Task: estimate the RPBE result for tetragonal ZrSiO4(100) (I-4m2, #119) (9.3 Å film).
Answer: computed band gap 2.71 eV
In experiments on bulk ZrSiO4 (I41/amd), the band gap is 7.1 eV (estimate from synchrotron-excited luminescence spectra).

Task: estimate the DFT-PBE result for the (010) surface of WMn2B4 (Immm) (4.6 Å film).
Answer: computed band gap 0.00 eV